{"formula": "YRe2GeC", "sg": "Cmcm", "xc": "r²SCAN", "magnetic moment [μB per atom]": 0.00}
{"formula": "Zr5Tl3Sn", "sg": "P63/mcm", "xc": "PBEsol, at 300 K with vibrations", "atomic volume at 300 K with phonon contributions (PBEsol) [A^3/atom]": 22.30}
{"formula": "Zn2GeO4", "sg": "I-42d", "xc": "r²SCAN", "magnetic moment [μB per atom]": 0.00}
{"formula": "Li2TiZn3", "sg": "P4/mmm", "xc": "PBEsol with the coupling to phonons", "Sommerfeld constant γ [mJ/(mol K²)]": 10.45}
{"formula": "Cs2Tl2V2O7", "sg": "P-3m1", "xc": "r²SCAN", "conduction-band effective mass [m0]": 1.62}
{"formula": "Mo2O6·H2O", "sg": "P21", "xc": "r²SCAN", "optical dielectric constant": 4.07}
{"formula": "Sc3TcAl3Ge2", "sg": "P-62m", "xc": "isotropic Eliashberg theory in PBEsol", "superconducting Tc within the isotropic approximation to Eliashberg theory [K]": 0.0}
{"formula": "half-Heusler LiMgP", "xc": "HSE", "calculated band gap [eV]": 2.16, "experiment": "band gap = 2.3 eV (cubic MgAgAs type (C1b, half-Heusler), powder, 300 K, UV-Vis diffuse reflectance)"}
{"formula": "cubic K2SiH6", "xc": "r²SCAN", "ΔEf [eV per atom]": -0.25}
{"formula": "CrSeI", "sg": "F-43m", "xc": "r2SCAN+rVV10", "atomic volume [A^3/atom]": 26.9}
{"formula": "RbKPdP2", "sg": "Cmcm", "case": "element: Rb", "xc": "r2SCAN, harmonic", "r2SCAN wavenumber of the lowest Γ-point optical phonon (negative when imaginary) [cm-1]": 55, "highest optical phonon frequency at the Gamma point calculated with r2SCAN without LO/TO splitting [cm-1]": 505, "lowest r2SCAN vibrational frequency among modes that double the unit cell (negative for an imaginary mode) [cm-1]": 39, "largest-magnitude imaginary frequency in the r2SCAN phonon spectrum (shown as negative, 0 if none) [cm-1]": 0, "maximum phonon frequency (r2SCAN) [cm-1]": 506, "average phonon frequency (r2SCAN) [cm-1]": 156}
{"formula": "LaBr3(ClO2)2", "sg": "P2/m", "xc": "r2SCAN+rVV10", "remark": "without LO-TO splitting", "maximum zone-center phonon frequency (no LO-TO splitting) [cm-1]": 834}
{"formula": "ZnSb2O3Cl2", "sg": "R32", "xc": "r2SCAN+D4", "lowest zone-center optical phonon frequency [cm-1]": 74, "maximum zone-center phonon frequency with LO-TO splitting [cm-1]": 754, "smallest principal static dielectric constant": 5.76}
{"formula": "MgNi2Ga", "sg": "Fm-3m", "xc": "r²SCAN", "fraction of incident solar radiation absorbed by a flat surface [%]": 39, "−ε1/ε2 at 800 nm": 0.65, "reflectance R at λ = 800 nm [%]": 62, "T_vis (daylight, 10 nm thick film) [%]": 42, "reflectance contrast between polarisations at 800 nm [points]": 0}
{"formula": "K4SCl2", "sg": "R-3m", "xc": "r2SCAN+rVV10", "magnetic moment [μB per atom]": 0.00}
{"formula": "Zr5Sb3As", "sg": "P63/mcm", "xc": "GGA-PBEsol", "direction-averaged CLTE (PBEsol, full QHA, T = 300 K) [10⁻⁶/K]": 11.0, "degree of compensation of positive thermal expansion by NTE modes at T = 300 K, calculated with PBEsol [%]": 0.0}